Simulation summary

PBE run on gold(III) oxide in Fdd2 finished: Hill shear modulus = 40.15 GPa, isotropic Young's modulus in the Voigt–Reuss–Hill (VRH) scheme = 103.7 GPa, ν_VRH = 0.292, longitudinal sound velocity vl (polycrystalline) = 3.599 km/s, shear sound speed (polycrystalline) = 1.952 km/s, elastic Debye temperature θD = 269.5 K
PBEsol run on w-boron nitride finished: Hill shear modulus = 389.5 GPa, isotropic Young's modulus in the Voigt–Reuss–Hill (VRH) scheme = 875.0 GPa, elastic stiffness coefficient c11 = 951.0 GPa, elastic stiffness coefficient c12 = 139.8 GPa, elastic stiffness coefficient c13 = 62.17 GPa; vs expt.: BN (cubic, F-43m): shear modulus 409 GPa; BN (α, P63/mmc): Young's modulus 84.83 GPa (ceramic, 298 K, hot-pressed, parallel to pressing direction)
SevenNet-l3i5 (machine-learned potential) run on BiTiO3 in R3m finished: Hill shear modulus = 38.63 GPa, isotropic Young's modulus in the Voigt–Reuss–Hill (VRH) scheme = 100.8 GPa, elastic stiffness coefficient c11 = 154.5 GPa, elastic stiffness coefficient c12 = 80.10 GPa, elastic stiffness coefficient c13 = 55.30 GPa, elastic stiffness coefficient c33 = 106.1 GPa
MACE-MPA-0 (machine-learned potential) run on K4PbI6 in Pbam finished: Hill shear modulus = 2.49 GPa, isotropic Young's modulus in the Voigt–Reuss–Hill (VRH) scheme = 6.82 GPa, ν_VRH = 0.371, longitudinal sound velocity vl (polycrystalline) = 1.785 km/s, shear sound speed (polycrystalline) = 0.808 km/s, elastic Debye temperature θD = 76.50 K
SevenNet-l3i5 (machine-learned potential) run on GeSb2S4 in R-3m finished: Hill shear modulus = 10.77 GPa, isotropic Young's modulus in the Voigt–Reuss–Hill (VRH) scheme = 28.58 GPa, elastic stiffness coefficient c11 = 83.49 GPa, elastic stiffness coefficient c12 = 40.70 GPa, elastic stiffness coefficient c13 = 8.90 GPa, elastic stiffness coefficient c33 = 23.85 GPa
SevenNet-0 (machine-learned potential) run on cubic perovskite cesium cadmium fluoride finished: Hill shear modulus = 23.33 GPa, isotropic Young's modulus in the Voigt–Reuss–Hill (VRH) scheme = 61.15 GPa, elastic stiffness coefficient c11 = 92.64 GPa, elastic stiffness coefficient c12 = 34.29 GPa, elastic stiffness coefficient c44 = 20.08 GPa, ν_VRH = 0.310; vs expt.: shear modulus 28.04 GPa (cubic perovskite, 298 K, Hill average of single-crystal elastic constants, ultrasonic pulse), C11 107.8 GPa (elastic wave velocities), C12 40.5 GPa (elastic wave velocities), C44 25 GPa (elastic wave velocities), Poisson's ratio 0.307 (perovskite (cubic), 298 K, Hill average from single-crystal constants, ultrasonic pulse)
PET-OMat-S (machine-learned potential) run on ZrHfC2 in P4/mmm finished: Hill shear modulus = 161.1 GPa, isotropic Young's modulus in the Voigt–Reuss–Hill (VRH) scheme = 391.4 GPa, elastic stiffness coefficient c11 = 437.5 GPa, elastic stiffness coefficient c12 = 140.7 GPa, elastic stiffness coefficient c13 = 107.8 GPa, elastic stiffness coefficient c33 = 471.8 GPa
PET-OMat-S+D3(BJ) (machine-learned potential) run on Cs2PbZnBr6 in I4/m finished: Hill shear modulus = 7.18 GPa, isotropic Young's modulus in the Voigt–Reuss–Hill (VRH) scheme = 19.64 GPa, elastic stiffness coefficient c11 = 33.27 GPa, elastic stiffness coefficient c12 = 16.32 GPa, elastic stiffness coefficient c13 = 22.33 GPa, elastic stiffness coefficient c33 = 36.99 GPa
MACE-MPA-0 (machine-learned potential) run on Cd2SSe in P-4m2 finished: Hill shear modulus = 13.40 GPa, isotropic Young's modulus in the Voigt–Reuss–Hill (VRH) scheme = 36.52 GPa, elastic stiffness coefficient c11 = 67.77 GPa, elastic stiffness coefficient c12 = 25.60 GPa, elastic stiffness coefficient c13 = 40.03 GPa, elastic stiffness coefficient c33 = 52.86 GPa
PET-OMAD-S (machine-learned potential) run on Al3P2As in P3m1 finished: Hill shear modulus = 39.93 GPa, isotropic Young's modulus in the Voigt–Reuss–Hill (VRH) scheme = 102.3 GPa, elastic stiffness coefficient c11 = 140.0 GPa, elastic stiffness coefficient c12 = 52.58 GPa, elastic stiffness coefficient c13 = 42.41 GPa, elastic stiffness coefficient c33 = 147.5 GPa
PBE run on defect chalcopyrite mercury thiogallate finished: Hill shear modulus = 21.13 GPa, isotropic Young's modulus in the Voigt–Reuss–Hill (VRH) scheme = 53.18 GPa, elastic stiffness coefficient c11 = 53.60 GPa, elastic stiffness coefficient c12 = 24.65 GPa, elastic stiffness coefficient c13 = 29.76 GPa
vdW-DF2 run on HfPtSe4 in P2/m finished: Hill shear modulus = 15.86 GPa, isotropic Young's modulus in the Voigt–Reuss–Hill (VRH) scheme = 41.22 GPa
PET-OMAD-S (machine-learned potential) run on YGa3Al2N6 in Cm finished: Hill shear modulus = 69.08 GPa, isotropic Young's modulus in the Voigt–Reuss–Hill (VRH) scheme = 182.1 GPa
EAM (force field) run on ZrAg in R-3m finished: Hill shear modulus = 27.91 GPa, isotropic Young's modulus in the Voigt–Reuss–Hill (VRH) scheme = 77.13 GPa, relative energy E_rel (reference: P4/nmm structure) = 2.38 meV/atom, ν_VRH = 0.382, longitudinal sound velocity vl (polycrystalline) = 4.242 km/s, shear sound speed (polycrystalline) = 1.856 km/s
PET-OMat-S (machine-learned potential) run on Fe2Co2BC in Pm finished: Hill shear modulus = 76.42 GPa, isotropic Young's modulus in the Voigt–Reuss–Hill (VRH) scheme = 205.1 GPa
PET-OMat-S (machine-learned potential) run on face-centered cubic lead finished: Hill shear modulus = 6.07 GPa, isotropic Young's modulus in the Voigt–Reuss–Hill (VRH) scheme = 17.36 GPa, elastic stiffness coefficient c11 = 46.91 GPa, elastic stiffness coefficient c12 = 38.56 GPa, elastic stiffness coefficient c44 = 7.79 GPa; vs expt.: shear modulus 5.5 GPa (293 K), Young's modulus 16 GPa, C11 49.5 GPa (single crystal), C12 39.2 GPa (single crystal, 293 K, ultrasonic), C44 14.98 GPa (fcc, single crystal, 296 K)
PET-OMat-S (machine-learned potential) run on BiAuNiSn in P3m1 finished: Hill shear modulus = 27.38 GPa, isotropic Young's modulus in the Voigt–Reuss–Hill (VRH) scheme = 74.14 GPa, elastic stiffness coefficient c11 = 118.2 GPa, elastic stiffness coefficient c12 = 63.51 GPa, elastic stiffness coefficient c13 = 65.87 GPa, elastic stiffness coefficient c33 = 136.5 GPa
SevenNet-0 (machine-learned potential) run on GdGaO3 in R3c finished: Hill shear modulus = 62.90 GPa, isotropic Young's modulus in the Voigt–Reuss–Hill (VRH) scheme = 162.6 GPa, elastic stiffness coefficient c11 = 278.1 GPa, elastic stiffness coefficient c12 = 143.4 GPa, elastic stiffness coefficient c13 = 74.88 GPa, elastic stiffness coefficient c33 = 139.4 GPa
PBEsol run on Sn2GeSiO8 in I-4 finished: Hill shear modulus = 57.57 GPa, isotropic Young's modulus in the Voigt–Reuss–Hill (VRH) scheme = 157.5 GPa, elastic stiffness coefficient c11 = 363.7 GPa, elastic stiffness coefficient c12 = 201.7 GPa, elastic stiffness coefficient c13 = 132.6 GPa
MACE-MPA-0 (machine-learned potential) run on GeHfO4 in P-421m finished: Hill shear modulus = 99.79 GPa, isotropic Young's modulus in the Voigt–Reuss–Hill (VRH) scheme = 254.2 GPa, elastic stiffness coefficient c11 = 239.8 GPa, elastic stiffness coefficient c12 = 153.1 GPa, elastic stiffness coefficient c13 = 129.7 GPa, elastic stiffness coefficient c33 = 408.2 GPa
MACE-MPA-0+D3(BJ) (machine-learned potential) run on InAl3O6 in R-3 finished: Hill shear modulus = 95.32 GPa, isotropic Young's modulus in the Voigt–Reuss–Hill (VRH) scheme = 242.2 GPa, elastic stiffness coefficient c11 = 383.4 GPa, elastic stiffness coefficient c12 = 118.5 GPa, elastic stiffness coefficient c13 = 76.95 GPa, elastic stiffness coefficient c33 = 293.7 GPa
MACE-MPA-0 (machine-learned potential) run on YTiZr2 in P3m1 finished: Hill shear modulus = 26.67 GPa, isotropic Young's modulus in the Voigt–Reuss–Hill (VRH) scheme = 70.82 GPa, elastic stiffness coefficient c11 = 104.8 GPa, elastic stiffness coefficient c12 = 60.53 GPa, elastic stiffness coefficient c13 = 42.52 GPa, elastic stiffness coefficient c33 = 116.3 GPa
PBEsol run on Al4SbP3 in P-43m, lattice parameters set to Al4AsP3 values finished: Hill shear modulus = 39.04 GPa, isotropic Young's modulus in the Voigt–Reuss–Hill (VRH) scheme = 103.4 GPa, elastic stiffness coefficient c11 = 132.7 GPa, elastic stiffness coefficient c12 = 81.19 GPa, elastic stiffness coefficient c44 = 51.58 GPa
PET-OMat-S (machine-learned potential) run on TiWAs2 in Imm2 finished: Hill shear modulus = 89.22 GPa, isotropic Young's modulus in the Voigt–Reuss–Hill (VRH) scheme = 224.5 GPa